Simulation summary

| Crystal | Space group | Case | Functional | Theoretical smallest direct gap [eV] | measured |
|---|---|---|---|---|---|
| Ag2UO4 | Cmmm | - | r²SCAN50 | 5.904 | - |
| trigonal TeAsI | P3m1 | - | LDA | 1.159 | - |
| tetragonal ScGaB2N4 | I-4m2 | - | r²SCANh | 1.915 | - |
| MgZn7Te8 | I-42m | - | PBE0-1/3 | 3.385 | - |
| cubic TiSrO3 | Pm-3m | biaxial ε_∥ = +2.4%, (111) plane | GW (G0W0@r²SCAN) | 3.518 | unstrained TiSrO3 (cubic perovskite, Pm-3m): smallest direct gap = 3.77 eV (single crystal, 300 K, spectroscopic ellipsometry) |
| hexagonal InGaS3 (indium gallium sulfide) | P6_1 | biaxial ε_∥ = -2%, (0001) plane | mBJ | 3.326 | unstrained InGaS3 (P61): band gap = 2.73 eV (imaging spectroscopic ellipsometry) |
| α-BeI2 | Ibam | - | rev-vdW-DF2 | 3.882 | - |
| kesterite ZnCu2GeTe4 | - | at a pressure of 3 GPa | HSE06 | 0.867 | - |
| monoclinic Al2Au2S3Te | C2 | - | SCAN | 1.756 | - |
| Ba2MgS2Br2 | I4/mmm | - | r²SCANh | 3.955 | - |
| SrPb2Te3 | Immm | - | HSE06 | 1.849 | - |
| Cs2Sr2PAs | P4mm | - | PBEsol | 1.230 | - |